First-principles data

Crystal & Symmetry & Case & measured & Theory & Volume [Å³/atom] \\
\hline
tetragonal Nd2NiO4 & I4/mmm & -1% equibiaxial strain in (110) & unstrained Nd2NiO4 (I4/mmm): volume 12.96 Å³/atom (diffraction) & rigid-ion Morse (force field) & 13.8 \\